Ca3BN3 (P4/mmm, no. 123) (-3.6% isotropic strain within the (001) plane) was studied in GGA-PBEsol (remark: without LO-TO splitting), where its highest Γ-point phonon frequency equals 1724 1/cm. Within r²SCAN, AlB2-type yttrium diboride is found to have an ab-plane ρ × λ of 11.17 10⁻¹⁶ Ω m² and a ρλ figure of merit for c-axis transport of 14.98 10⁻¹⁶ Ω m². When CdTe (F-43m) is measured, the volume is 34.01 Å³/atom (diffraction). zinc-blende cadmium(II) telluride was studied in GGA-PBE, where its volume equals 36.4 Å3/atom. A15 Nb3Sb was studied in GGA-PBE (remark: doubtful: it includes the strain energy of another functional's geometry), where its E_form equals -0.30 eV/atom. In the lab, Nb (Im-3m) at ambient pressure shows a plasma energy of 7.21 eV (from infrared Drude fit, optical) and a product of resistivity and mean free path of 3.7 10⁻¹⁶ Ω m² (the empirical constant of Goodman and Kuhn). Nb (Im-3m) (at 20 GPa) was studied in GGA-PBE, where its density of electronic states g(E) within roughly 0.2 eV on either side of the Fermi level equals 1.328 states/eV per atom, its ⟨vF⟩ equals 6.244 10⁵ m/s, its Drude plasma energy ħω_p averaged over directions equals 10.29 eV and its direction-averaged ρλ equals 3.551 10⁻¹⁶ Ω m². Within GGA-PBE, GaAl2BN4 (I-42m) is found to have a computed lowest direct bandgap of 3.105 eV. When unstrained CaSi2 (3-layer polytype, R-3m) is measured, the band gap is 0 eV (metallic, no gap). Within DFT-LDA, tr3-calcium disilicide (uniaxially strained by +1.2% along [1-100]) is found to have a computed bandgap of 0.00 eV. Within GGA-PBEsol, Mo2TaC2N (P-3m1) is found to have an ab-plane ρ × λ of 6.229 10⁻¹⁶ Ω m², a ρλ figure of merit for c-axis transport of 15.43 10⁻¹⁶ Ω m², a Poisson's ratio (Hill) of 0.310, a longitudinal acoustic velocity (polycrystalline average) of 7.035 km/s, a transverse wave speed cT in a polycrystalline solid of 3.695 km/s and a Debye temperature ΘD from the average sound velocity of 564.1 K.